Calculated properties

## Ta4Co5Si3 (space group C2/m)
r²SCAN results
calculated E_gap: 0.00 eV

## KAgPtO₂ (space group Cmcm)
HSE06 results
calculated E_gap: 2.29 eV

## Li₂PbGeS₄ (space group I4̄2m)
an optimally tuned hybrid with spin-orbit coupling results
calculated E_gap: 2.44 eV
experiment: band gap = 2.41 eV

## GdYSc2O6 (space group Pmc21)
PBE results
calculated E_gap: 3.38 eV

## ScHBr2 (space group P63/mmc)
HSE06 results
calculated E_gap: 3.53 eV

## NiAs-type IrSn, no spin
r²SCAN results
calculated E_gap: 0.00 eV

## Be₂CrF₆ (space group C2/c)
r²SCAN+rVV10 results
calculated E_gap: 2.17 eV

## KAg₂PS₄ (space group I4̄2m)
HSE06 results
calculated E_gap: 2.39 eV
experiment: band gap = 2.92 eV (powder, optical absorption edge)

## MoCr₃Si₈ (space group P4/mmm)
r²SCAN results
calculated E_gap: 0.00 eV

## Na₃Mn₂Sb₃O₁₂ (space group P2)
r²SCAN+U results
calculated E_gap: 1.16 eV

## Mn₃InC (space group Pm3̄m)
r²SCAN results
calculated E_gap: 0.00 eV

## NaHfFeH₆ (space group F4̄3m)
PBE results
calculated E_gap: 0.00 eV

## BaSrI₄ (space group P2₁/c)
HSEsol results
calculated E_gap: 4.72 eV

## Tl3PO4 (space group P63)
r²SCAN results
calculated E_gap: 2.97 eV

## Rb3Pt2Sc3S10 (space group Cm)
HSE06 results
calculated E_gap: 1.77 eV

## SrEu₂Cl₆ (space group P3̄m1)
r²SCAN results
calculated E_gap: 1.57 eV

## Rb₂TlScF₆ (space group F4̄3m)
HSE06 results
calculated E_gap: 7.00 eV

## Rb₇V₂F₁₁ (space group Cmmm)
r²SCAN+U results
calculated E_gap: 1.73 eV

## Sr2ZrTiO6 (space group Fm-3m)
r²SCANh results
calculated E_gap: 3.79 eV

## Sr₃PCl₃ (space group Pm3̄m)
HSE06 results
calculated E_gap: 2.48 eV

## TlBi₂BS₅ (space group P2₁/m)
HSE06 results
calculated E_gap: 1.93 eV

## AlBN₂ (space group P2₁/c)
HSE06 results
calculated E_gap: 4.65 eV

## KZnSb (space group P2₁3)
HSE06 results
calculated E_gap: 1.51 eV

## Gd2CuAuGe2 (space group Cm)
r²SCAN results
calculated E_gap: 0.00 eV

## chalcopyrite MgSiAs₂
GW (G0W0 from r²SCAN) results
calculated E_gap: 2.17 eV
experiment: band gap = 1.83 eV

## Cu2ZnSiPo4 (space group I-4)
HSEsol results
calculated E_gap: 0.18 eV

## K₂BeICl₃ (space group P2₁)
DD-r²SCANH with spin-orbit coupling results
calculated E_gap: 7.36 eV

## LaTa₃O₉ (space group P3̄m1)
r²SCAN results
calculated E_gap: 2.73 eV
experiment: LaTa3O9 (perovskite): band gap = 3.87 eV

## KTlI₂ (space group Cm)
HSE06 results
calculated E_gap: 3.44 eV

## Mn2OSe (space group I-42d)
HSE06 results
calculated E_gap: 2.43 eV

## Ba₂CuTcO₆ (space group Fm3̄m)
r²SCAN results
calculated E_gap: 0.00 eV

## RbNbF6 (space group Fm-3m)
DD-r²SCANH with spin-orbit coupling results
calculated E_gap: 12.79 eV